First-principles data

We ran revPBE+D3 on c-N$_{4}$Zr$_{3}$ and found that its V/N is 10.7 Å3/atom. Experimentally, it has a volume of 10.94 Å³/atom (diffraction).

We ran r2SCAN+D4 on reedmergnerite (BNaO$_{8}$Si$_{3}$) and found that its V/N is 11.2 Å3/atom. Measurements on it find a volume of 11.33 Å³/atom (diffraction).

We ran LAK on F$_{5}$Mo (space group C2/m) and found that its V/N is 13.4 Å3/atom. In experiments on it, the volume is 14.65 Å³/atom (diffraction).

We ran r2SCAN, at 300 K with vibrations on bertrandite (Be$_{4}$H$_{2}$O$_{9}$Si$_{2}$) and found that its V/N is 9.0 Å3/atom. Measurements on it find a volume of 8.94 Å³/atom (diffraction).

We ran revPBE on Ba$_{2}$InSmTe$_{5}$ (space group Cmc2$_{1}$) and found that its V/N is 39.2 Å3/atom. Experimentally, it has a volume of 35.76 Å³/atom (153 K, diffraction).

When MnPSe$_{3}$ (space group R$\bar{3}$) is calculated with SCAN, the V/N is 24.2 Å3/atom.

We ran r2SCANh on BaO$_{5}$Y$_{2}$Zn (space group Pnma) and found that its V/N is 13.8 Å3/atom. When BaO5Y2Zn (Pnma) is measured, the volume is 13.81 Å³/atom (diffraction).

We ran r2SCAN0 on Na3VB6O13 (space group P212121) and found that its V/N is 10.4 Å3/atom. Experiment gives it a volume of 10.77 Å³/atom (273 K, diffraction).

We ran HSE06 hybrid DFT on Sr3Cu2Sc2O5S2 (space group I4/mmm) and found that its V/N is 15.4 Å3/atom. Measurements on it find a volume of 15.42 Å³/atom (diffraction).

When rocksalt OU is calculated with PBE0, the V/N is 14.6 Å3/atom. When it is measured, the volume is 14.89 Å³/atom (diffraction).

We ran r2SCANh on orthorhombic LaGaO3 (space group Pnma) and found that its V/N is 11.7 Å3/atom. Measurements on LaGaO3 (Pnma) find a volume of 11.78 Å³/atom (diffraction).

We ran r2SCAN+D3 on B2 AlRh and found that its V/N is 13.0 Å3/atom.

When In$_{4}$Te$_{3}$ (space group Pnnm) is calculated with AM05, the V/N is 31.6 Å3/atom. Experimentally, it has a volume of 31.62 Å³/atom (diffraction).

When Na2WO4 (space group Fd-3m) is calculated with r2SCAN meta-GGA, the V/N is 13.3 Å3/atom. Experiment gives Na2WO4 (Fd-3m) a volume of 13.59 Å³/atom (298 K, diffraction).

When GaPd$_{2}$Zr (space group Fm$\bar{3}$m) is calculated with DFT (PBEsol), the V/N is 16.1 Å3/atom.

We ran DFT (PBEsol) on AuLa (space group Pnma) and found that its V/N is 26.5 Å3/atom.

We ran SCAN on cubic Laves phase V$_{2}$Zr and found that its V/N is 16.9 Å3/atom. In experiments on V2Zr (Fd-3m), the volume is 17.01 Å³/atom (diffraction).

We ran PET-OMATPES (a learned potential that was trained on r2SCAN), at its own relaxed structure and not DFT's on C15 Fe$_{2}$Gd (space group Fd$\bar{3}$m) and found that its V/N is 16.7 Å3/atom.

We ran OFR2 on Se$_{5}$Th$_{2}$ (space group Pbcn) and found that its V/N is 23.8 Å3/atom. As measured, Se5Th2 (Pbcn) has a volume of 24.07 Å³/atom (diffraction).

When half-Heusler CoSbZr (space group F$\bar{4}$3m) is calculated with BLYP, the V/N is 19.8 Å3/atom.

When chalcopyrite CuSe$_{2}$Tl is calculated with DFT (PBEsol), the V/N is 25.1 Å3/atom. Measurements on it find a volume of 24.81 Å³/atom (diffraction).

We ran r2SCAN+D4 on GeP$_{4}$Rb$_{4}$Se$_{12}$ (space group Pca2$_{1}$) and found that its V/N is 30.4 Å3/atom. As measured, it has a volume of 30.18 Å³/atom (293 K, diffraction).

When ilmenite CoO$_{3}$Ti is calculated with optB86b-vdW, the V/N is 10.1 Å3/atom. When CoO3Ti (R-3) is measured, the volume is 10.31 Å³/atom (diffraction).

We ran SCAN on cubic CdF$_{2}$ and found that its V/N is 13.0 Å3/atom. Experimentally, it has a volume of 13.03 Å³/atom (diffraction).